Computed values

Task: estimate the r2SCAN result for Hf2N (P4_2/mnm, No. 136).
Answer: elongation ratio of the Wulff shape 1.04, degree of flatness of the equilibrium particle shape 1, percentage area of the main crystallographic form in the equilibrium habit 48 %, weighted surface energy of the Wulff shape 2.22 J/m², formation energy of a 5-nanometer particle -1.078 eV atom⁻¹ and sphericity Ψ of the equilibrium particle shape 0.94

Q: What does r2SCAN give for C in an interstitial position (C_i) in Ta6V7 (R-3m, No. 166)?
A: The binding energy (BE) of one additional C atom is 0.55 eV, the lattice volume expansion due to a single carbon interstitial is 7.2 Å^3 and the net spin moment change of the simulation cell after inserting one carbon atom is 0.00 Bohr magnetons.

Task: estimate the r2SCAN+rVV10 result for Sr2NdRuO6 (C2/m, No. 12).
Answer: DOS effective mass of electrons m_de 2.04 m₀, hole density-of-states effective mass 8.27 m₀, smallest vertical gap to the next band up among states near the conduction band edge 0.35 eV, minimum directional electron effective mass 0.64 m₀, electron effective mass in the heaviest direction 1.17 m₀ and magnitude of the exchange splitting of the conduction band edge 0.00 eV

Task: estimate the r2SCAN result for Ac3CoO6 (Cmc21).
Answer: mean atomic volume 17.4 Å3/atom

Q: What does r2SCAN give for TmY3Bi8Ta4O28 (P2/m, No. 10)?
A: The mean atomic volume is 14.5 Å3/atom.

Task: estimate the r2SCAN+U result for CoSn(PO4)2 (P21/m).
Answer: mean atomic volume 11.9 Å3/atom

Task: estimate the r2SCAN result for a (1 0 -1) slab of CuMg5O6 (C2/m, No. 12).
Answer: surface energy σ 0.87 J/m²

Q: What does HSE06 give for CaLaAlO4 (I4mm, No. 107)?
A: The calculated smallest direct band-gap energy E_g,dir is 4.93 eV.

Task: estimate the r2SCAN result for the (102) surface of θ-CuGa2 (P4/mmm).
Answer: vacuum work function 4.38 eV

Task: estimate the r2SCAN result for the (10-10) surface of TiMoN2 (P63/mmc).
Answer: surface energy σ 2.10 J/m²

Q: What does r2SCAN give for a (2 1 1) slab of Hf2Ge (I4/mcm, No. 140)?
A: The vacuum work function is 4.20 eV.

Task: estimate the r2SCAN result for a (10-12) slab of BaCu2SnS4 (P3_121, No. 152).
Answer: surface energy σ 0.54 J/m²

Q: What does r2SCAN give for Tm4Ir7Ge6 (Im-3m, No. 229)?
A: The minimum anti-site pair energy is 2.42 eV.

Task: estimate the r2SCAN+rVV10 result for CsLaMgTe3 (Cmcm, No. 63).
Answer: net magnetic moment μ 0.00 Bohr magnetons per atom

Q: What does r2SCAN give for HoFeCo (Imma)?
A: The mean atomic volume is 15.7 Å3/atom.

Task: estimate the r2SCAN+rVV10 result for TaWS4 (Pm, No. 6).
Answer: net magnetic moment μ 0.00 Bohr magnetons per atom

Q: What does vdW-DF3-opt2 give for the (010) surface of TaTe5 (Cmcm)?
A: The surface energy σ is 0.17 J/m².

Q: What does r2SCAN give for a neutral O-site vacancy (V_O) in BaCu3O4 (Cmmm, No. 65)?
A: The M_tot(with vacancy) − M_tot(pristine) is 0.00 Bohr magnetons.

Q: What does HSE06 give for a neutral O-site vacancy (V_O) in YAsO3 (Pnma, No. 62)?
A: The M_tot(with vacancy) − M_tot(pristine) is 0.00 Bohr magnetons.

Task: estimate the PBEsol result for a (1 0 2) slab of Nb5Cu (P4/mmm, No. 123).
Answer: surface energy σ 2.53 J/m²

Q: What does r2SCAN+U give for O'3-NaNiO2 (C2/m)?
A: The modulus of rigidity (G) is 80.6 GPa and the elastic modulus is 199 GPa.

Q: What does r2SCAN give for a (2 1 0) slab of ZrCuSn (Pnma, No. 62)?
A: The vacuum work function is 4.01 eV.

Q: What does HSE06+D3 give for CdIn2SnAs4 (I-42m)?
A: The net magnetic moment μ is 0.00 Bohr magnetons per atom.

Task: estimate the RPBE result for the (010) surface of FeRh6Ga5 (Cmmm).
Answer: RPBE molecular adsorption energy of H2 -0.20 eV

Task: estimate the r2SCAN+rVV10 result for LaBi3S6 (P2_1/m, No. 11).
Answer: formation energy per atom -0.98 eV atom⁻¹

Q: What does r2SCAN+rVV10, against HSE06's band edges give for a substitutional Mg impurity at the In site (Mg_In) in beta-InSe?
A: The depth of the donor charge transition level from the CBM is 0.82 eV, the acceptor level above the VBM is 0.38 eV, the depth of the defect's deepest level from the nearer band edge is 0.38 eV, the defect-related photoluminescence (PL) peak energy is 0.65 eV and the classical capture barrier height in the configuration coordinate diagram is 0.30 eV.

Q: What does r2SCAN+rVV10 give for a (1 2 0) slab of Hf3Ge (P4_2/n, No. 86)?
A: The vacuum work function is 3.85 eV.

Task: estimate the RPBE result for a (1 1 0) slab of Th6Mn23-type Hf6Co23.
Answer: RPBE adsorption energy of N -2.30 eV

Task: estimate the r2SCAN result for Ir2ZnSi (P4/mmm, No. 123).
Answer: formation energy per atom -0.49 eV atom⁻¹

Q: What does r2SCAN+rVV10 give for Zr4C2O (C2/m, No. 12)?
A: The mass per unit volume is 6.66 g cm⁻³, the ΔE vs. competing phases is 55 meV atom⁻¹, the atomization energy per atom is 7.49 eV atom⁻¹ and the D(E_F) is 0.35 per eV per atom.

Task: estimate the HSE06 result for alpha-Cs2MoO4.
Answer: mean atomic volume 24.1 Å3/atom
Experimentally, it has a volume of 23.15 Å³/atom (diffraction).

Q: What does r2SCAN give for the (10-12) surface of Rh2Zn3Sn2 (P63/mmc)?
A: The vacuum work function is 4.30 eV.